DFT results

Crystal & Symmetry & Theory & V/N [A^3/atom] & expt. \\
\hline
rhombohedral Li3In2 & R-3m & r2SCAN & 18.9 & volume = 19.18 Å³/atom (diffraction) \\
cubic CuZnP & F-43m & PET-OMat-S (machine-learned potential) & 15.2 & - \\